DFT results

| Compound | Space group | Case | Theory | Remark | Result | experimental value |
|---|---|---|---|---|---|---|
| Mg4Sn2SiGeN8 | P1 | - | optB86b-vdW | doubtful | harmonic mean of the directional hole effective masses 0.756 m_e | - |
| ordered Sn0.5Ge0.5 | Imm2 | (010) surface, hydrogen-terminated film, 7.2 Å thick | DFT-PBE | - | ionisation energy 4.55 eV | - |
| SrCo2P2 | I4/mmm | Sb_{P} defect, 25% Sb doping | DFT-PBE | - | density of states within about 0.4 eV of the Fermi energy 0.715 states/eV per atom; DOS spin polarization near E_F 15.74 %; total magnetic moment per cell 1.727 μ_B; max. atomic spin moment m_s 0.415 μ_B | - |
| ZrTiNb2B8 | Cmmm | - | DFT (r2SCAN) | - | density of states within about 0.4 eV of the Fermi energy 0.248 states/eV per atom; E_mix (ref. ZrNb3B8 and ZrTi3B8, both P6/mmm) -8.829 meV/atom | - |
| Bi2Sb2SeTe5 | Pm | - | PBE+D3(BJ) | - | average layer spacing d_avg 9.942 Å | - |
| Ga3NPAs | P3m1 | (11-20) surface, film 5.6 angstroms in thickness | DFT-PBE | - | electron affinity χ 4.37 eV | - |
| NbWMo2S8 | Pmm2 | neutral Li_{i} defect, periodic cell with 24 atoms | r2SCAN+D3(BJ) | doubtful: the cells may differ in a second way, such as a distortion that only some of them made, so their differences needn't come from the stated change | largest atomic shift in the host crystal 0.964 Å | - |
| Sc3InAlN5 | I4mm | (110) surface, film 4.4 angstroms in thickness | DFT (LDA) | - | ⟨d_NN⟩ 2.068 Å; slab thickness between the outermost nuclei 2.319 Å; shortest interatomic distance 1.930 Å | - |
| 2H-SnS2 | P-3m1 | - | r2SCAN+rVV10 | - | E_form -0.60 eV per atom | formation enthalpy = -167 kJ/mol, or -0.577 eV/atom (298 K) |
| HfSnO4 | Pmma | N substituting for O (next to 1 Hf and 1 Sn), 12.5% N | DFT (LDA) | - | total magnetic moment per cell 1 μ_B; max. atomic spin moment m_s 0.305 μ_B | - |
| ordered Ge0.5Si0.5O2 | Cmmm | (010) surface, film 9.2 angstroms in thickness | HSE06@PBE | - | ionisation energy 8.87 eV | - |
| TiSiO4 | Pmn2_1 | (010) surface, film 9.0 angstroms in thickness | SevenNet-0 (machine-learned potential) | - | γ_surf 0.55 J m⁻² | - |
| Ge3C | P-6m2 | neutral C vacancy, 32-atom cell | GFN1-xTB (tight binding) | - | density of states within about 0.4 eV of the Fermi energy 0.362 states/eV per atom | - |
| CsKNO8I | I-4m2 | - | MACE-MPA-0 (machine-learned potential) | - | E_form -0.68 eV per atom | - |
| Na3Ag2Cl5 | C2/m | - | SevenNet-l3i5+D3(BJ) (machine-learned potential) | - | average volume per atom 21.5 Å³/atom | - |
| ordered MnS0.5Se0.5 | R-3m | neutral S_{Se} defect, pure-element reservoirs, 28-atom supercell | DFT-PBEsol | - | ΔE_f -0.35 eV | - |
| hexagonal WO3 | P6/mmm | - | DFT-PBEsol | - | a 7.392 Å; lattice constant c 3.801 Å; mass per unit volume 6.420 g/cm3; ⟨d_NN⟩ 1.902 Å; shortest interatomic distance 1.901 Å | a = 7.298, c = 3.899 Å (powder, diffraction); WO3 (P21/c): density = 7.16 g/cm³ |
| Be3ZnSTeSe2 | Cm | (010) surface, film 3.8 angstroms in thickness | HSE06@PBE | - | computed band-gap energy 2.63 eV | - |
| LaCuOS | P4/nmm | Te_{S} defect, 1 out of 8 | DFT-PBE | - | a 4.029 Å; lattice constant c 8.645 Å; ⟨d_NN⟩ (dopant site, 4-fold coordination) 2.680 Å; ΔV_atom/V_atom 2.769 % | - |
| FeOCl | Pmmn | two-dimensional structure, 1L nanosheet | rev-vdW-DF2 | - | ⟨d_NN⟩ 2.049 Å; out-of-plane distance between the outermost atoms 5.157 Å; a 3.251 Å; unit-cell parameter b 3.731 Å | - |
| Li3AlGa2S3Se3 | Cm | (010) surface, film 11.0 angstroms in thickness | HSE06@PBE | - | computed smallest valence-to-conduction band gap at the same k-point 3.252 eV | - |
| SrSbSe3 | R-3 | - | PBE+D3(BJ) | - | computed band-gap energy 1.25 eV | - |
| SrCa3As2H2 | Fmmm | - | MACE-MPA-0 (machine-learned potential) | - | E_form -0.89 eV per atom | - |
| PbGe3O8 | Immm | Ga_{Ge} defect (site 2 of 2), 1 out of 6 | PW91 | doubtful | total magnetic moment per cell 0.376 μ_B; max. atomic spin moment m_s 0.089 μ_B | - |
| Al2NP | R3m | - | DFT-PBE | doubtful: it includes the strain energy of another functional's geometry | E_form -0.64 eV per atom | - |
| C54 TiGe2 | - | - | DFT-PBEsol | doubtful: it includes the strain energy of another functional's geometry | E_form -0.52 eV per atom | - |
| CsScCl3 | P6_3/mmc | neutral Va_{Sc} defect, pure-element reservoirs, 30-atom supercell | PW91 | doubtful: it includes the strain energy of another functional's geometry | ΔE_f -0.61 eV | - |
| Ca8Bi4SO | Cmmm | - | revTPSS | - | harmonic mean of the directional hole effective masses 0.204 m_e | - |
| ordered Ti0.5Zr0.5N | R-3m | neutral Va_{Ti} defect, periodic cell with 28 atoms | PW91 | - | density of states within about 0.4 eV of the Fermi energy 0.294 states/eV per atom | - |
| hexagonal close-packed Al | - | In_{Al} defect, 2.08% In doping | DFT (r2SCAN) | doubtful | density of states within about 0.4 eV of the Fermi energy 0.345 states/eV per atom | - |
| Re2Mo2S3Se2Te3 | Cm | - | PBE+D3(BJ) | - | density of states within about 0.4 eV of the Fermi energy 0.414 states/eV per atom; E_mix (ref. Mo4S3Se2Te3 and Re4S3Se2Te3, both Cm) 21.99 meV/atom | - |
| Sn2SiGeO8 | P1 | - | HSE06@PBE | - | computed band-gap energy 4.29 eV | - |